{"compound": "TiAuZnSb", "space_group": "Cm", "method": "r²SCAN+rVV10", "volume [Å³ per atom]": 19.0}
{"compound": "MnSbO4", "space_group": "I4_1md", "method": "r2SCAN", "volume [Å³ per atom]": 11.0}
{"compound": "ZrNb5C5", "space_group": "C2/m", "method": "r2SCAN", "volume [Å³ per atom]": 12.4}
{"compound": "Cr4Sb2P3", "space_group": "P2_1/m", "method": "r²SCAN+rVV10", "volume [Å³ per atom]": 17.2}
{"compound": "SrCoSb2S5", "space_group": "C2/c", "method": "r2SCAN", "volume [Å³ per atom]": 23.0}
{"compound": "NaBC2O6", "space_group": "C2", "method": "r2SCAN", "volume [Å³ per atom]": 11.6}
{"compound": "Zn3TeO4Se2", "space_group": "P4mm", "method": "r²SCAN+rVV10", "volume [Å³ per atom]": 17.1}
{"compound": "orthorhombic lithium copper vanadate", "method": "r2SCAN", "volume [Å³ per atom]": 10.1, "measured": "volume = 10.26 Å³/atom (diffraction)"}
{"compound": "YCrMoN4", "space_group": "Pc", "method": "r2SCAN", "volume [Å³ per atom]": 11.1}
{"compound": "Hf3V2C2", "space_group": "I4/mmm", "method": "r2SCAN", "volume [Å³ per atom]": 14.9}
{"compound": "ordered In0.5Al1.5O3", "space_group": "Pbcn", "method": "r2SCAN", "volume [Å³ per atom]": 10.2}
{"compound": "Cu2MgSiSe4", "space_group": "I-4", "method": "r2SCAN", "volume [Å³ per atom]": 22.0, "measured": "Cu2MgSiSe4 (Pmn21): volume = 21.98 Å³/atom (293 K, diffraction)"}